Calculated properties

DFT (PBEsol) predicts that Ba2ZnO2Br2 in C2/m has a volume per atom of 24.1 A^3/atom.
GW (G0W0@r2SCAN) gives CaSrGe in F-43m a calculated Eg^dir of 1.156 eV.
HSE06 hybrid DFT gives Mg3Te2S in Cc (at 0.5 GPa) a calculated VBM–CBM gap of 3.22 eV.
r2SCAN+D3(BJ) gives ZrAs2O6F2 in P-3m1 (at 2 GPa) a volume per atom of 13.0 A^3/atom.
DFT-LDA predicts that ScSeF in C2/m (remark: without LO-TO splitting) has a maximum zone-center phonon frequency (no LO-TO splitting) of 406 cm-1.
PET-OMAD-S (machine-learned potential) gives hcp Ru in P63/mmc (+1.5% uniaxial strain along [11-20]) a lowest Γ-point phonon frequency excluding acoustic modes (imaginary reported as negative) of 208.3 cm-1.
PBEsol+D3(BJ) gives Mg2ZnCdS4 in I-4 (remark: doubtful: it includes the strain energy of another functional's geometry) a ΔE_mix vs. I-42d MgZnS2 and I-42d MgCdS2 of 2.431 meV per atom.
HSE06 hybrid DFT gives spinel CdIn2O4 in Fd-3m (+2.4% biaxial strain in the (111) plane) (remark: without LO-TO splitting) a maximum zone-center phonon frequency (no LO-TO splitting) of 588 cm-1.
HSE12 gives Ni2PbO4 in Fd-3m a lowest Γ-point phonon frequency excluding acoustic modes (imaginary reported as negative) of 109.8 cm-1.
r2SCAN meta-GGA gives Ti2AgAl3 in R-3m a net magnetic moment μ of 0.31 μB per atom.
AM05 gives TiNbNi in I4mm a density of states within about 0.2 eV of the Fermi energy of 0.842 states/eV per atom, a mean carrier speed at the Fermi energy of 3.307 10⁵ m/s, a ħω_p (directional average) of 4.498 eV, a bare in-plane plasma frequency ωp,ab of 4.454 eV, a free-carrier plasma energy in the c direction of 4.585 eV and a directionally averaged resistivity–mean free path product of 9.740 10⁻¹⁶ Ω m².
PET-MAD-S 1.6 (machine-learned potential) gives CdSe in Fm-3m (-1.2% biaxial strain in the (110) plane) a volume per atom of 22.6 A^3/atom. Experiment gives unstrained CdSe (P63mc) a volume of 28.05 Å³/atom (diffraction).
rVV10 predicts that ordered WS0.25Te1.75 in P3m1 (remark: doubtful: the gap is so narrow that the bands may be crossed or inverted) has a calculated VBM–CBM gap of 0.04 eV.
DFT (PBEsol) gives Sr2AlTaO6 in C2/m a heat of formation of -3.20 eV/atom.
HSE12 predicts that TaAgZn2 in P4mm has a calculated VBM–CBM gap of 0.00 eV.
HSE06 hybrid DFT gives rock-salt CdS in Fm-3m (+1% biaxial strain in the (110) plane, other dimensions held) a lowest Γ-point phonon frequency excluding acoustic modes (imaginary reported as negative) of 104.8 cm-1.
r2SCAN meta-GGA gives Ga2NSb in Pmc21 (at 4 GPa) a density of states within about 0.2 eV of the Fermi energy of 0.166 states/eV per atom.
r2SCAN meta-GGA predicts that Na3LiSr2O4 in Cm (+2% biaxial strain in the (100) plane) (remark: without LO-TO splitting) has a maximum zone-center phonon frequency (no LO-TO splitting) of 460 cm-1.
AM05 gives Sc2HfVO in P4/mmm (remark: not the ground state) a volume per atom of 16.2 A^3/atom.
DFT (PBEsol) gives LiZrPtGa in F-43m (+4.5% biaxial strain in the (001) plane) (remark: without LO-TO splitting) a maximum zone-center phonon frequency (no LO-TO splitting) of 377 cm-1.
DFT (PBEsol) gives TeSeO6 in R-3 (+2.4% uniaxial strain along [0001]) a volume per atom of 10.7 A^3/atom.
r2SCAN meta-GGA gives HfZrN2 in P4/mmm a density of states within about 0.2 eV of the Fermi energy of 0.306 states/eV per atom, a mean carrier speed at the Fermi energy of 10.20 10⁵ m/s, a ħω_p (directional average) of 9.107 eV, a bare in-plane plasma frequency ωp,ab of 9.105 eV, a free-carrier plasma energy in the c direction of 9.110 eV and a directionally averaged resistivity–mean free path product of 6.587 10⁻¹⁶ Ω m².
DFT (PBEsol) predicts that GeSn6C in P3m1 has a lowest Γ-point phonon frequency excluding acoustic modes (imaginary reported as negative) of 22.44 cm-1.
DD-RSH-CAM predicts that AlN in P42/mnm (at 6 GPa) has a calculated VBM–CBM gap of 6.26 eV. Experiment gives AlN (hexagonal) at ambient pressure a band gap of 6.2 eV (300 K, direct).
PET-OMAD-S (machine-learned potential) gives CaMoS4 in I41/a a bulk modulus K of 42 GPa.
r2SCAN meta-GGA predicts that c-TiS2 has a bulk modulus K of 54 GPa. As measured, TiS2 (P-3m1) has a bulk modulus of 45.9 GPa (by x-ray diffraction under pressure).
r2SCAN meta-GGA gives AgCuSb in F-43m (-1.5% biaxial strain in the (001) plane) a density ρ of 8.413 g/cm3, an average nearest-neighbor distance of 2.659 Å, a shortest center-to-vertex distance in the Sb coordination polyhedron of 2.659 Å, a longest center-to-vertex distance in the Sb coordination polyhedron of 2.659 Å and a relative change in the (001) interplanar spacing of 2.147 %.
r2SCAN meta-GGA gives MgHgSn2P4 in I-4 (+1.6% uniaxial strain along [001]) a lowest Γ-point phonon frequency excluding acoustic modes (imaginary reported as negative) of 52.77 cm-1.
DFT (PBEsol) predicts that IrCu5 in R32 has a heat of formation of 0.09 eV/atom.
r2SCAN meta-GGA gives CoIn2Cu in P4/mmm (remark: not the ground state) a volume per atom of 15.8 A^3/atom.
r2SCAN meta-GGA gives 9R-ZnS (remark: without LO-TO splitting) a maximum zone-center phonon frequency (no LO-TO splitting) of 339 cm-1. In experiments on ZnS (F-43m), the highest zone-centre phonon is 277 cm⁻¹ (Raman scattering at room temperature).
r2SCANh+SOC gives Cs3Li2Br5 in Imm2 a calculated Eg^dir of 5.597 eV.